First-principles data

PBE+D3 predicts that orthorhombic osmium sesquisilicide (Pbcn, orthorhombic) has a volume of 13.9 A^3/atom. Experimentally, it has a volume of 13.74 Å³/atom (diffraction).
HSE06+D3 gives BaY2CuO5 (Pnma) an enthalpy of formation of -2.95 eV/atom. As measured, it has a formation enthalpy of -2660 kJ/mol (orthorhombic Pnma, 298 K, dissolution calorimetry).
r2SCAN+D3 predicts that rock-salt lanthanum nitride has an enthalpy of formation of -1.58 eV/atom. In experiments on it, the formation enthalpy is -72 kcal/mol (298 K).
BLYP predicts that orthorhombic samarium orthoaluminate (Pnma, orthorhombic) has a static εr of 21.3. As measured, it has a static permittivity of 19.
LDA gives chalcopyrite silver thiogallate (I-42d, tetragonal) a maximum phonon frequency at Γ with the non-analytical term correction of 390 cm^-1.
rev-vdW-DF2 gives rock-salt NaCl an enthalpy of formation of -1.98 eV/atom. Experimentally, NaCl (Fm-3m) has a formation enthalpy of -411.15 kJ/mol (298.15 K).
revPBE gives monoclinic potassium metasilicate (P21/c, monoclinic) (remark: it relaxed far from the starting structure) an a-axis lattice constant of 6.412 Å, a length of lattice vector b of 13.667 Å, a unit-cell parameter c of 16.209 Å and a beta of 108.45 degrees.
B3LYP predicts that rhombohedral KAl3(SO4)2(OH)6 (R-3m, rhombohedral) has an a-axis lattice constant of 7.038 Å and a unit-cell parameter c of 17.820 Å. Measurements on it find a = 6.97 Å (alunite).
vdW-DF-cx gives CoF2 (P42/mnm) a bulk modulus of 110 GPa. When it is measured, the bulk modulus is 102 GPa.
PBE0 gives MoSi2-type OsAl2 a computed VBM–CBM gap of 1.63 eV.
rVV10 gives antifluorite magnesium plumbide a speed of sound for longitudinal waves of 3.44 km/s, a transverse sound velocity of 1.98 km/s and a Debye temperature θD of 215 K. Experiment gives Mg2Pb (Fm-3m) a Debye temperature of 244 K.
revPBE gives chalcopyrite cadmium tin phosphide (I-42d, tetragonal) a volume of 26.8 A^3/atom.
PBEsol gives MnNb2O6 (Pbcn) (remark: in its own antiferromagnetic order) a net magnetic moment μ of 0.00 μB per atom.
vdW-DF2 gives monoclinic CaB3O3(OH)5·4H2O (P21/c, monoclinic) a polycrystalline shear modulus G of 12.4 GPa, an orientation-averaged Young's modulus of 32.4 GPa, a polycrystalline Poisson's ratio ν of 0.308, an elastic stiffness coefficient c11 of 52.0 GPa, an elastic stiffness coefficient c12 of 15.4 GPa and an elastic stiffness coefficient c13 of 19.5 GPa.
r2SCAN+rVV10 predicts that orthorhombic gadolinium scandate (Pnma, orthorhombic) has an enthalpy of formation of -3.87 eV/atom.
PBEsol, Reuss's bound at 300 K, on the crystal relaxed again in that gives ZrSiS (P4/nmm) a bulk modulus of 135 GPa. In the lab, ZrSiS (P4/nmm) shows a bulk modulus of 141 GPa (tetragonal PbFCl-type, high-pressure synchrotron XRD).